Simulation summary

Q: What does r2SCAN+D3(BJ) give for ordered HfTe0.5Se1.5 (Cm)?
A: The energy of mixing ΔE_mix (reference states: HfSe2 and HfTe2, both in space group P-3m1) is 7.986 meV/atom.

Q: What does r2SCAN meta-GGA give for Cs3La3Te2S4 (P1)?
A: The static dielectric constant κ is 13.4.

Q: What does DFT (PBEsol) give for Ba2ZnWO6 (Fm-3m)?
A: The volume per atom is 13.2 Å3/atom.
Experimentally, it has a volume of 13.37 Å³/atom (diffraction).

Task: estimate the SevenNet-l3i5 (machine-learned potential) result for Ti2CoIn (F-43m).
Answer: volume per atom 16.1 Å3/atom

Q: What does PET-OMAD-S (machine-learned potential) give for V2TaNbC4 (Pmmm)?
A: The E_f is -0.53 eV/atom.

Q: What does MACE-MPA-0 (machine-learned potential) give for SrSe4 (Cmmm) (remark: without LO-TO splitting)?
A: The highest-frequency Γ mode without LO–TO splitting is 262 1/cm.

Task: estimate the HSE06 hybrid DFT result for LaLu2Zn (P4mm).
Answer: bulk elastic modulus 43 GPa

Q: What does SevenNet-l3i5 (machine-learned potential) give for Cd5SSe3Te (R3m)?
A: The volume per atom is 30.3 Å3/atom.

Q: What does PET-OMAD-S+D3(BJ) (machine-learned potential) give for arsenic selenide (R-3m) (ε_biax = +3.6% in the (0001) plane)?
A: The volume per atom is 21.8 Å3/atom.
In experiments on unstrained As2Se3 (P21/c), the volume is 25.62 Å³/atom (diffraction).

Task: estimate the TM result for Ta2MoPt (Fm-3m).
Answer: density of states within about 0.2 eV of the Fermi energy 1.021 states/eV per atom and Fermi-surface average of vF 3.761 10⁵ m/s

Q: What does HSE06 hybrid DFT give for RbLiCdS2 (P3m1) (same cell size and shape as CsLiCdS2)?
A: The theoretical minimum direct band gap is 2.288 eV.

Q: What does DFT-LDA give for Co5Ni (P4/mmm)?
A: The net magnetic moment μ is 1.43 μ_B/atom.

Q: What does DFT (PBEsol) give for PdPtAgAl (I4/mmm) (same cell size and shape as PdPtAgGa)?
A: The density of states within about 0.2 eV of the Fermi energy is 0.269 states/eV per atom.

Q: What does AM05 give for Ba2Au4ZnGaIn2 (C222)?
A: The volume per atom is 24.4 Å3/atom.

Q: What does PET-OMat-S (machine-learned potential) give for Rb3VSe4 (I-43m)?
A: The volume per atom is 36.7 Å3/atom.

Q: What does DFT (PBEsol) give for MoNbCSn (P-3m1) (remark: without LO-TO splitting)?
A: The highest-frequency Γ mode without LO–TO splitting is 657 1/cm.